## (10-10) RbFeMo₂O₈ surface (P-3), t_film = 14.8 Å
hybrid DFT (HSE06) results
remark: not the ground state
calculated bandgap energy: 2.43 eV

## CoPt₃Ni₃, (010)-oriented film, thickness ≈ 7 Å, indices referred to the ordered cell, Au substituted for the outermost Pt
HSEsol results
calculated bandgap energy: 0.00 eV

## (110) CaMgLaAg surface (P4mm), t_film = 5.3 Å
HISS+SOC results
calculated bandgap energy: 0.00 eV

## γ-TeO2 (P212121), (100) surface, 10.7 Å film
DFT (r2SCAN) results
calculated bandgap energy: 3.19 eV
expt.: bulk TeO2 (P41212): band gap = 3.58 eV (powder, 295 K, diffuse reflectance)

## NbWS₂Se₂ (C2/m), nanosheet, 1 layer thick
r2SCAN+D3(BJ) results
calculated bandgap energy: 0.00 eV

## IrBiS (P2₁3)
WC results
calculated bandgap energy: 0.74 eV

## (0001) Mg₈ScPt₆ surface (R-3), t_film = 10.8 Å
hybrid DFT (HSE06) results
calculated bandgap energy: 0.00 eV

## Ag2B2TeSe3 (P1)
evGW0@PBEsol results
calculated bandgap energy: 2.07 eV

## Mg₅Ag₄Cu (P4/mmm)
DFT (r2SCAN) results
calculated bandgap energy: 0.00 eV

## (110) TiTaPtAl₃ surface (Amm2), t_film = 8.2 Å
HISS results
calculated bandgap energy: 0.00 eV

## Ga₂SiTe (I-42d)
hybrid DFT (HSE06) results
calculated bandgap energy: 1.45 eV

## Y2Fe3Al (P63/mmc), (10-10) surface, 13.4 Å film
vdW-DF2 results
calculated bandgap energy: 0.00 eV

## (11-20) Ti₂Cr₂CN₃ surface (R-3m), t_film = 7.4 Å
hybrid DFT (HSE06) results
calculated bandgap energy: 0.00 eV

## HfZrMo₂Si₂ (Pmn2₁)
DFT (r2SCAN) results
calculated bandgap energy: 0.00 eV

## (100) K₂Sn₃Te₅ surface (C2/m), t_film = 6.8 Å
hybrid DFT (HSE06) results
calculated bandgap energy: 0.56 eV

## (001) ZrS₂ surface (Fd-3m), t_film = 5.1 Å
DFT (PBEsol) results
calculated bandgap energy: 1.23 eV
expt.: ZrS2 (P-3m1): band gap = 1.68 eV (n-type)